When RbLiBr$_2$ in Immm, orthorhombic ([100] axis strained uniaxially by +0.75%) is calculated with MACE-MPA-0 (machine-learned potential), the volume is 33.4 Å³/atom. Measurements on unstrained RbLiBr2 (Cmcm) find a volume of 31.56 Å³/atom (diffraction). We ran r²SCAN+D3(BJ)-ATM on RhPt$_3$ in Pmmm, orthorhombic and found that its volume is 14.8 Å³/atom. We ran r²SCAN+D3(BJ) on Sb$_2$Se$_2$Te in R-3m, rhombohedral ([0001] axis strained uniaxially by -3%) and found that its volume is 28.2 Å³/atom. In the lab, unstrained Sb2Se2Te (R3m) shows a volume of 28.79 Å³/atom (diffraction). When ScGaN$_2$ in P2/m, monoclinic (biaxial ε$_∥$ = +2.4%, (100) plane) is calculated with GGA-PBEsol, the volume is 10.6 Å³/atom. When La$_3$NbO$_7$ in Cmcm, orthorhombic is calculated with SCAN+rVV10, the volume is 14.8 Å³/atom. When La3NbO7 (Cmcm) is measured, the volume is 15.01 Å³/atom (diffraction). When RaSrSTe in R3m is calculated with GGA-PBEsol, the volume is 35.2 Å³/atom. When SrCa2F6 in P-31m (+0.8% biaxial strain in the (0001) plane) is calculated with GGA-PBEsol, the volume is 16.6 Å³/atom. When Rb$_2$PoCl$_6$ in Fm-3m, cubic is calculated with MS-B86bl, the volume is 37.1 Å³/atom.